Simulation summary

Within MACE-MPA-0 (machine-learned potential), trigonal ordered Sc0.5Al1.5YN3 (P3m1, no. 156) is found to have a cell volume per atom of 13.8 Å^3/atom. Within PBEsol, trigonal CoIr2 (P-3m1, no. 164) (+3% biaxial strain parallel to (0001)) is found to have a cell volume per atom of 13.6 Å^3/atom. Within PW91, monoclinic ordered Si1.5Ge0.5C (Cc, no. 9) (-2.4% biaxial strain parallel to (001)) (remark: doubtful: the gap is so narrow that the bands may be crossed or inverted) is found to have a theoretical lowest direct bandgap of 0.111 eV. Within r2SCAN, antifluorite lithium sulfide (+2.4% biaxial strain parallel to (110)) is found to have a cell volume per atom of 16.1 Å^3/atom. In the lab, unstrained Li2S (Fm-3m) shows a volume of 15.62 Å³/atom (diffraction). δ′-NbN (P63/mmc) (+3% biaxial strain in the (0001) plane) was studied in PET-OMat-S (machine-learned potential) (remark: without LO-TO splitting), where its maximum zone-center phonon frequency (no LO-TO splitting) equals 627 1/cm. monoclinic CGe2PbSi2 (Cm, no. 8) (lattice parameters set to SnSi2CGe2 values) was studied in r2SCAN (remark: doubtful), where its density of electronic states g(E) within roughly 0.2 eV on either side of the Fermi level equals 0.180 states/eV per atom. Within HSE06, a two-dimensional (2D) nanosheet of ordered Sn0.5Ge0.5Sb2Te4 (+1.6% in-plane uniaxial strain perpendicular to the shortest lattice vector, other dimensions fixed) (remark: doubtful: the step to a band edge, which was taken from another method's bands, may not hold here) is found to have a CBM depth below vacuum of 5.13 eV. Within PBE+D3(BJ), trigonal AsCd2Cl (P3m1, no. 156) (at p = 6 GPa) is found to have a cell volume per atom of 24.2 Å^3/atom. Within PBEsol, ZrVAl6 (P4/mmm) (+1.5% shear strain between [110] and [001]) is found to have a net magnetization of 0.20 Bohr magnetons per atom. Within PBEsol, a sheet of CrGeTe3 (+2.4% biaxial strain in its plane) is found to have a CBM depth below vacuum of 4.69 eV. 3C-silicon carbide (+1.5% biaxial strain parallel to (110)) was studied in r2SCAN, where its theoretical energy gap equals 1.59 eV. Experiment gives unstrained SiC (3C, F-43m) a band gap of 2.2 eV (bulk). Ru3Ir5 (Amm2) (+2.4% biaxial strain in the (001) plane) was studied in PBEsol, where its energy difference ΔE with respect to the unstrained lattice equals 33.70 meV per atom and its average in-plane stress (σ_xx + σ_yy)/2 (tensile > 0) equals 15.90 GPa. Within PBE, trigonal LuO3Y (P3m1, no. 156) (-1% biaxial strain parallel to (11-20)) is found to have a cell volume per atom of 13.1 Å^3/atom. K2TiWO6 (R3m) was studied in HSE06, where its theoretical energy gap equals 3.37 eV. Within PBE, orthorhombic AgAuCr (Cmcm, no. 63) is found to have a largest local magnetic moment (spin contribution) of 3.580 Bohr magnetons. Within PBE, monoclinic Fe2O4Pb (Cc, no. 9) is found to have a largest local magnetic moment (spin contribution) of 3.525 Bohr magnetons.